Q: What does revPBE give for Gd3Ga5O12 (Ia-3d)?
A: The spin magnetic moment μS on the gadolinium atom is 6.84 μB.

Task: estimate the GGA-PBEsol result for Ba2GdInTe5 (Cmc21).
Answer: spin magnetic moment μS on the gadolinium atom 6.90 μB

Q: What does revPBE+D3 give for GdIn3 (Pm-3m)?
A: The spin magnetic moment μS on the gadolinium atom is 7.01 μB.

Task: estimate the vdW-DF-cx result for cubic Laves phase GdRh₂.
Answer: spin magnetic moment μS on the gadolinium atom 6.97 μB

Task: estimate the revPBE result for GdScS3 (Pnma).
Answer: spin magnetic moment μS on the gadolinium atom 6.90 μB

In the lab, GdN (Fm-3m) shows an ordered moment of 7 μB (film, 79.4 nm, for Gd, SQUID saturation magnetisation).
Q: What does optB86b-vdW give for GdN (Fm-3m)?
A: The spin magnetic moment μS on the gadolinium atom is 6.86 μB.

Task: estimate the rVV10 result for AgGdGe (#189).
Answer: spin magnetic moment μS on the gadolinium atom 6.95 μB

Task: estimate the r²SCAN result for GdRh₂Si₂ (#139).
Answer: spin magnetic moment μS on the gadolinium atom 7.14 μB

Experiment gives GdNi (Cmcm) an ordered moment of 0.11 μB (orthorhombic CrB type, for Ni, 25 K, Ni L2).
Task: estimate the GGA-PBE result for GdNi (#63).
Answer: spin magnetic moment μS on the gadolinium atom 6.97 μB and spin magnetic moment μS on the nickel atom 0.03 μB

Experiment gives GdAlO3 (Pnma) an ordered moment of 6.1 μB (for Gd, below 0.83 of the Néel temperature, neutron diffraction).
Task: estimate the B3LYP result for gadolinium aluminate perovskite.
Answer: spin magnetic moment μS on the gadolinium atom 6.87 μB

Task: estimate the LDA result for GdScO₃ (gadolinium scandate) (#62).
Answer: spin magnetic moment μS on the gadolinium atom 6.75 μB

Q: What does rev-vdW-DF2 give for GdVO4 (I41/amd)?
A: The spin magnetic moment μS on the gadolinium atom is 6.82 μB.

Q: What does AM05 give for NaCl-type gadolinium arsenide?
A: The spin magnetic moment μS on the gadolinium atom is 6.93 μB.

Q: What does rVV10 give for MgCu2-type Al₂Gd?
A: The spin magnetic moment μS on the gadolinium atom is 7.15 μB.